Within DFT-r2SCAN, IrInSr₂O₆ [C2/m, monoclinic] is found to have a volume of 13 Å³/atom.
Within DFT-r2SCAN, Be₃FeMo₂ [P6₃/mmc, hexagonal] is found to have a net magnetic moment of 0.0 μB/atom.
MnHPO₃ [R3̄, rhombohedral] (double counting: following, kelvin: 600) was studied in PBEsol+DMFT at 600 K, paramagnetic, where its gap of the paramagnet by DMFT equals 6.2 eV, its paramagnet's largest lasting local moment along one axis by DMFT equals 4.9 μB and its largest instantaneous local moment along one axis by DMFT equals 4.87 μB.
Within DFT-r2SCAN, AlMg₂BiS₅ [P3m1, trigonal] is found to have a volume of 22 Å³/atom.
AuKTe [P6₃/mmc, hexagonal] was studied in DFT-PBE, where its volume equals 33 Å³/atom. In experiments on it, the volume is 30.36 Å³/atom (diffraction).
MgCo2V2O8 [C2/m] was studied in r²SCAN+U, where its volume equals 11 Å³/atom.
NiCoAs₂ [P3̄m1, trigonal] was studied in DFT-r2SCAN, where its bulk modulus equals 162 GPa.
Within DFT-r2SCAN, CuK₃F₆ [P2₁/c, monoclinic] (remark: the magnetic order is undecided) is found to have a largest atomic moment of 1.22 μB, a magnetisation of 0.00 T and a lead of parallel spins over the best other order of 0.0 meV per magnetic atom.
Within DFT-PBE, CdHg₂F₄ [R3̄m, rhombohedral] is found to have a net magnetic moment of 0.0 μB/atom.
Within DFT-r2SCAN, Ti6Ni7Al16 [Fm-3m] is found to have a density of 4.65 g/cm³, an energy above competing phases of -29 meV/atom, a cohesive energy of 4.68 eV/atom and a states at Fermi level of 0.35 per eV per atom.
ZnAs2 [I4122] was studied in DFT-r2SCAN, where its energy above competing phases equals 82 meV/atom.
Within r²SCAN+U fit to orders, mean field, MnCoLa₂O₆ [R3̄, rhombohedral] (transition: Curie) is found to have a mean-field Curie temperature by the fit to orders of 355 K.
Within r²SCAN+U, CrCuRb₂Cl₆ [Fm3̄m, cubic] is found to have a volume of 24 Å³/atom.
SnFeLaH [P4/nmm, tetragonal] was studied in DFT-r2SCAN, where its largest atomic moment equals 3.00 μB, its magnetisation equals 0.00 T, its size of the spin polarisation at Fermi level equals 0.0 % and its lead of parallel spins over the best other order equals -112 meV per magnetic atom.
Within r²SCAN+U, CoFe4GaO8 [R3m] is found to have a largest atomic moment of 3.97 μB, a magnetisation of 1.24 T and a lead of parallel spins over the best other order of -62 meV per magnetic atom.
Within DFT-PBE, L10 NiCo [P4/mmm, tetragonal] is found to have a volume of 11 Å³/atom.